First-principles data

Compound  Symmetry  Case  Theory  Remark  Calculated band gap [eV]  observed
In2SeS  Pm  2D slab, 1 layer  PBE+D3(BJ)  -  1.7  -
Cd6S5Te  P1  -  HSE06@PBE  -  1.2  -
Cs3KPb2O6  Pm  -  HSE03  -  2.6  -
Pb2Si4C5Ge  Cm  -  GGA-PBE  -  0.0  -
SrCaH4(100)  Pmn21  9.3 Å film  GGA-PBE  -  3.2  -
tetragonal HfO2(100)  -  7.2 Å film  HSE06@PBE  -  5.6  bulk HfO2 (amorphous): band gap = 5.7 eV (electron energy loss spectroscopy)
Y2Si2O7  -  (110)-oriented slab, about 11 Å thick  HSE06@PBE  -  5.9  -
ScAlN2(11-20)  P3m1  8.3 Å film  HSE  -  3.1  -
CsCuCl2Br  Cmcm  -  GGA-PBEsol  -  0.0  -
SnSeS  -  (110)-oriented slab, about 8 Å thick ({100} on the underlying cubic axes), with O for the outermost S  HSE06@PBE  -  1.4  -
TiNb2MoN4  P-6m2  (11-20) surface, 4.4 Å film  r²SCAN  -  0.0  -
zinc blende CdTe(110)  -  4.7 Å film  HSE  -  2.7  bulk CdTe (zincblende, F-43m): band gap = 1.56 eV (300 K)
PdCoNi5AgIn4  Pmm2  -  DFT-LDA  -  0.0  -
tetragonal scheelite BiVO4(001)  -  5.8 Å film  GGA-PBEsol  -  2.7  -
MgCdHgO3  Cm  -  r²SCAN  -  0.2  -
Pb2SSe(11-20)  R-3m  8.6 Å film  GGA-PBE  -  1.3  bulk PbS0.5Se0.5 (alloy, Fm-3m): band gap = 0.33 eV (300 K)
zinc blende HgSe(110)  -  4.4 Å film  GGA-PBE  -  1.1  bulk HgSe (F-43m): band gap = 0.0 eV (zero-gap material)
In2Sb2Te5Se  -  2D slab  r²SCAN  -  0.5  -
FeNiGe2(010)  Pmn21  16.4 Å film  GGA-PBE  doubtful  0.0  -
As3PNb4O16  P1  -  GGA-PBEsol  -  2.4  -
NbSTe  R3m  sheet, 1 layer  vdW-DF-C09  -  0.0  -
Cs2SnClI5  I4mm  -  r2SCANh  -  1.0  -
InGa2As2Bi(11-20)  P3m1  8.6 Å film  GGA-PBE  -  0.6  -
monoclinic InGaO3(100)  C2/m  19.0 Å film  SCAN  -  2.3  bulk InGaO3 (β-Ga2O3 type, C2/m): band gap = 3.3 eV (approximate)